[GGA-PBEsol] zirconium platinum germanide Zr₄Pt₇Ge₆ in Im3̄m, No. 229, P = 10 GPa: density of states N(E) averaged over approximately EF ± 0.4 eV = 0.711 states/eV per atom
[r²SCAN] BiCa₄N₂SbZn₂ in P4/mmm, No. 123, P4/mmm ordering, 0% unlike pairs: density of states N(E) averaged over approximately EF ± 0.4 eV = 0.106 states/eV per atom, ΔE vs. I4/mmm order = -1.730 meV per atom
[revTPSS] C₆Mo₂Si₃Ti in P3m1, No. 156: density of states N(E) averaged over approximately EF ± 0.4 eV = 0.321 states/eV per atom
[GGA-PBEsol] La2SbS in Imma: density of states N(E) averaged over approximately EF ± 0.4 eV = 0.425 states/eV per atom
[GGA-PBEsol] WV3O8 in P2/m, +1.2% shear strain between [010] and [001]: density of states N(E) averaged over approximately EF ± 0.4 eV = 0.483 states/eV per atom, spin polarisation of the electronic states near the Fermi level = 62.87 %, maximum local spin moment = 1.336 μB, E_strained − E_unstrained = 0.572 meV per atom, τ = 1.506 GPa
[TM] U2RhIn8 in P4/mmm (remark: not the ground state): density of states N(E) averaged over approximately EF ± 0.4 eV = 0.706 states/eV per atom, spin polarisation of the electronic states near the Fermi level = 31.11 %, maximum local spin moment = 2.387 μB [experiment: ordered moment 1.7 μB (single crystal, for U, single-crystal neutron diffraction)]
[DFT-LDA] tungsten vanadium selenide W₃VSe₈ in P6̄m2, No. 187: density of states N(E) averaged over approximately EF ± 0.4 eV = 0.239 states/eV per atom, spin polarisation of the electronic states near the Fermi level = -6.71 %, maximum local spin moment = 0.675 μB
[DFT-LDA] As₂Ga₂InN in P3m1, No. 156: density of states N(E) averaged over approximately EF ± 0.4 eV = 0.139 states/eV per atom
[r²SCAN] intermetallic Ta₅Ga₃ in I4/mcm, No. 140, +0.8% (110) biaxial strain: density of states N(E) averaged over approximately EF ± 0.4 eV = 0.544 states/eV per atom, E_strained − E_unstrained = 2.436 meV per atom, average in-plane normal stress (+ tensile, − compressive) = 2.980 GPa
[GGA-PBEsol] cobalt rhodium bismuth phosphide CoRh₃Bi₄P₄ in P1, No. 1, -1% (100) biaxial strain (remark: doubtful: the average over energy may be far from the value at the Fermi level itself, and can even change the other way): density of states N(E) averaged over approximately EF ± 0.4 eV = 0.241 states/eV per atom
[DFT-LDA] intermetallic Ir₂ZnAl in P4₂/mmc, No. 131 (remark: doubtful): density of states N(E) averaged over approximately EF ± 0.4 eV = 0.301 states/eV per atom
[r²SCAN+D3(BJ)-ATM] C₂SiV in P3m1, No. 156, +1% [112̄0] uniaxial strain, lateral dimensions fixed: density of states N(E) averaged over approximately EF ± 0.4 eV = 0.363 states/eV per atom
[GGA-PBEsol] Ag₅Au₇O₁₆Sb₄ in P2, No. 3: density of states N(E) averaged over approximately EF ± 0.4 eV = 0.195 states/eV per atom
[HSE] zirconium tungsten titanium carbide Zr₂WTi₂C₅ in R3̄m, No. 166, P = 16 GPa: density of states N(E) averaged over approximately EF ± 0.4 eV = 0.167 states/eV per atom
[TM] Ni5Sn in R32, spins ferromagnetic: density of states N(E) averaged over approximately EF ± 0.4 eV = 1.422 states/eV per atom, spin polarisation of the electronic states near the Fermi level = -17.56 %, maximum local spin moment = 0.234 μB
[GGA-PBEsol] Mg2Ga in P-62c, at 4 GPa (remark: doubtful: the cell's symmetry or starting geometry may have kept it from a lower structure): density of states N(E) averaged over approximately EF ± 0.4 eV = 0.339 states/eV per atom